## Cu3Ag3P2S8 in P1, no. 1
HSE06 results
theoretical band gap: 2.34 eV
observed: Ag1.5Cu1.5PS4 (alloy, Pmn21): band gap 2.37 eV (diffuse reflectance)

## C15 ScAl2 in Fd-3m
r2SCAN results
theoretical band gap: 0.00 eV
observed: band gap 0 eV (C15 (Cu2Mg type), a metal, no gap)

## Ti2PbCaO6 in Amm2, no. 38
HSE06 results
theoretical band gap: 3.71 eV

## LaRhHg in P-62m
r2SCAN results
theoretical band gap: 0.00 eV